DFT results

GGA-PBEsol predicts that V2Al5Fe (space group Cmmm) has a volume of 14.2 Å³ per atom. Measurements on WC (P-6m2) find a volume of 10.38 Å³/atom (diffraction). mBEEF predicts that WC (space group P6_3/mmc) has a volume of 10.3 Å³ per atom. MS-PBEl gives ordered Pb2SnS1.5Se1.5 (space group Cm) (remark: doubtful: it includes the strain energy of another functional's geometry) a formation energy of -0.41 eV per atom. LDA predicts that RuNi3Cu4 (space group P-4m2) (remark: doubtful) has a lowest optical phonon at the zone centre (negative if imaginary) of 135.6 cm⁻¹. MACE-MPA-0 (machine-learned potential) gives Ni2AuAl (space group P4/mmm) (remark: without LO-TO splitting) a highest zone-center phonon frequency of 257 cm⁻¹. HSE06 gives Mg4Be3S6Se (space group R3m) a computed smallest direct gap of 3.575 eV. CAM-B3LYP gives Mg2HfO4 (space group C2/m) an onset of strong absorption (10 per μm) of 9.731 eV, a reflectance at 589 nm of 5.485 %, a refractive index at 589 nm of 1.612, an extinction coefficient at 589 nm of 0.000, a refractive index at 193 nm of 1.723 and an extinction coefficient at 193 nm of 0.000. vdW-DF2 gives FeNbF6 (space group Fm-3m) (AFM, alternating (311) planes) (remark: doubtful: it includes the strain energy of another functional's geometry) an energy relative to the ferromagnetic start of 124.0 meV per Fe atom. OFR2 predicts that Co2PtNi (space group P4/mmm) ((001) in-plane biaxial strain of -2.4%) has a computed band gap of 0.00 eV. rMS-RPBEl gives Er2CuO4 (space group I4/mmm) a density of states within about 0.2 eV of the Fermi level of 0.113 states/eV per atom, a spin polarisation near the Fermi level of -8.48 % and a largest spin moment on one atom of 2.848 μB. PET-OMat-S (machine-learned potential) predicts that La4Zr3TiBi2Sb2 (space group C2) (remark: without LO-TO splitting) has a highest zone-center phonon frequency of 190 cm⁻¹. r²SCAN gives CdScAlS2Te2 (space group C2) a mean distance from the Sc site to its 4 nearest neighbours of 2.636 Å. r²SCAN predicts that monoclinic GaTe (space group C2/m) has a mean electron effective mass of 0.24 electron masses. r²SCAN gives MoCu4 (space group I4/m) a volume of 12.4 Å³ per atom. rVV10 gives C6Cl2N2S4 (space group P2_1/c) (remark: without LO-TO splitting) a highest zone-center phonon frequency of 1517 cm⁻¹. PET-OMat-S (machine-learned potential) gives Mo3InC2 (space group P6_3/mmc) (remark: without LO-TO splitting) a highest zone-center phonon frequency of 567 cm⁻¹. GGA-PBEsol predicts that Cu2ScAlSe4 (space group Aem2) has a volume of 22.5 Å³ per atom. BEEF-vdW gives AgIn3Sb3 (space group I4mm) (pressurized to 1.5 GPa) a density of states within about 0.2 eV of the Fermi level of 0.492 states/eV per atom. LAK gives Ti2Pt2In (space group P4/mbm) (remark: doubtful: it includes the strain energy of another functional's geometry) a formation energy of -0.83 eV per atom. As measured, unstrained FeSn2 (I4/mcm) has an ordered moment of 1.7 μB (for Fe, 5 K, magnetic structure in MAGNDATA). WC predicts that CuAl2-type FeSn2 (+1.5% [100]/[001] shear strain) has a density of states within about 0.2 eV of the Fermi level of 0.553 states/eV per atom, a spin polarisation near the Fermi level of -23.04 % and a largest spin moment on one atom of 1.695 μB. r²SCAN gives CdSrPBr (space group R3m) an elastic constant C44 of 0.36 GPa. GGA-PBEsol gives ScGaB2O6 (space group R-3) an elastic constant C13 of 112.5 GPa, an elastic constant C33 of 236.2 GPa, an elastic constant C44 of 83.82 GPa, a Poisson's ratio (Hill average) of 0.285, a longitudinal speed of sound in a polycrystal of 8.658 km/s and a transverse speed of sound in a polycrystal of 4.749 km/s. GGA-PBEsol gives MgZrAu (space group P4/nmm) (remark: without LO-TO splitting) a highest zone-center phonon frequency of 260 cm⁻¹. r2SCAN+D3(BJ) gives Mg2In2S3Te2 (space group P-3m1) a formation energy of -1.01 eV per atom.